Simulation summary

Mg3ScZn8 (space group P3m1) was studied in HSE06, where its density of states within about 0.4 eV of the Fermi level equals 0.285 states/eV per atom.

Within rVV10, a sheet of MoTe2 (space group P-6m2) (3 layers) (remark: doubtful) is found to have an electron affinity of 4.12 eV. Experimentally, MoTe2 (P63/mmc) has an electron affinity of 4.14 eV (film, 5.6 nm, UPS valence edge combined with the Tauc gap).

Within HSE06, tetragonal Sc3RhNi2 (space group P4/mmm) (remark: doubtful: it includes the strain energy of another functional's geometry) is found to have an energy of formation of -0.75 eV/atom.

Within r2SCAN, a neutral native copper interstitial in trigonal Ag8Cu (space group P-3m1) (supercell of 36 atoms) is found to have a largest shift of a host atom of 1.367 Å.

Within vdW-DF-C09, V substituting for Hf (site 1 of 2) in Hf4ZrS10 (space group P-3m1) (1 in 12) is found to have a computed widest gap near the Fermi level of 0.212 eV and a computed gap between filled and empty levels of 0.000 eV.

Within r2SCAN, N substituting for O in Cs2WO2F4 (space group C2/m) (1 in 8) is found to have a net spin moment of the cell of 1 μB and a largest spin moment on one atom of 0.660 μB.

monoclinic Mg2NiBr6 (space group C2/m) was studied in PET-OMat-S+D3(BJ) (machine-learned potential) (remark: without LO-TO splitting), where its top optical phonon equals 298 cm-1.

Within LDA, Ni substituting for Zn in wurtzite ZnS (space group P63mc) (1 in 18) is found to have a net spin moment of the cell of 2 μB and a largest spin moment on one atom of 1.167 μB.

Within PET-OMAD-S (machine-learned potential), a neutral Pd vacancy (site 2 of 5) in Pd14InSb (space group P4/mmm) (32-atom cell, from the pure elements) is found to have a defect formation energy of 1.34 eV.

Within HSE12, the (10-10) surface of Ca3Mg3In2Ga (space group P-62m) (20.6 Å film) (remark: doubtful) is found to have a density of states within about 0.2 eV of the Fermi level of 0.414 states/eV per atom.

Within OFR2, a (110) slab of tetragonal IrPt8 (space group I4/mmm) (17.6 Å thick film) (remark: doubtful: it includes the strain energy of another functional's geometry) is found to have a surface energy of 2.06 J/m2.

Within MACE-MPA-0 (machine-learned potential), the (100) surface of TmVO4 (space group I41/amd) (3.5 Å film) is found to have a surface energy of 0.70 J/m2.

Within HSE06, SrIrNiZn (space group R3m) is found to have a computed band gap of 0.00 eV.

The (010) surface of BaAg5Ga2 (space group Immm) (7.5 Å film) was studied in r2SCAN, where its surface energy equals 0.76 J/m2.

Within HSE06, ScRh6Ga5 (space group C2/m) is found to have a density of states within about 0.4 eV of the Fermi level of 0.246 states/eV per atom.

Within r2SCAN+D3(BJ), Hf2ZrPt2Se10 (space group Cm) is found to have a mean electron mass of 0.58 m_e.

Within r2SCAN+SOC, monoclinic Y5TeSe5 (space group C2/m) (remark: doubtful: it includes the strain energy of another functional's geometry) is found to have an energy of formation of -2.02 eV/atom.

Within PET-OMat-S (machine-learned potential), a tellurium-for-arsenic substitution in chalcopyrite CdGeAs2 (1 in every 16 substituted) is found to have a substitution energy of 0.09 eV.

Within r2SCAN, the (001) surface of FePt2 (space group I41/amd) (11.5 Å film) (remark: doubtful) is found to have a spin polarisation near the Fermi level of -32.07 %.

The (010) surface of Tl3SeF (space group P21/m) (6.3 Å film) was studied in PBEsol, where its surface energy equals 0.23 J/m2.

Within r2SCAN+rVV10, a (100) slab of tetragonal MnPdNiGa (space group I-4m2) (3.8 Å thick film) (remark: doubtful) is found to have a spin polarisation near the Fermi level of 9.14 %.

Within r2SCAN+SOC, a (110) slab of tetragonal Sc2RuSn (space group P4/mmm) (4.5 Å thick film) is found to have a computed band gap of 0.00 eV.

tetragonal CaCu2Zn2 (space group I4/mmm) was studied in r2SCAN, where its lattice constant a equals 4.147 Å and its lattice constant c equals 20.16 Å.

Within r2SCAN, a neutral nickel monovacancy in hexagonal MoNiCu (space group P-6m2) (36-atom host supercell, chemical potentials taken from the elemental phases) is found to have a defect formation energy of 2.19 eV.